Simulation summary

monoclinic LuTiTaO6 in P21, #4 by PBE → magnetization M 0.00 Bohr magnetons per atom
monoclinic Y4Mg2Se3S5 in Cm, #8 by r2SCAN → ρ_calc 3.67 g/cm³, cohesive energy (E_coh) 5.13 eV atom⁻¹
tetragonal CaSiN2 in I-42d, #122 by HSE06 → computed smallest direct gap 5.58 eV; vs measured: CaSiN2 (Pbca): optical gap = 4.5 eV (at an unstated temperature, by diffuse reflectance)
tetragonal RbKSmNbO5 in P4/nmm, #129 by r2SCAN (remark: 4f moments left out) → magnetization M 0.00 Bohr magnetons per atom
monoclinic KB3O5 in C2/c, #15 by r2SCAN → magnetization M 0.00 Bohr magnetons per atom
tetragonal KOsO4 in I41/a, #88, transition: Néel by r2SCAN linear response, mean field → T_N^MFA (linear response) 46 K
tetragonal MgZn2P2 in I-42d, #122 by r2SCAN+rVV10 → cell volume per atom 18.6 Å^3/atom
LiMoCl4 in P2/c by r2SCAN+rVV10 → magnetization M 0.50 Bohr magnetons per atom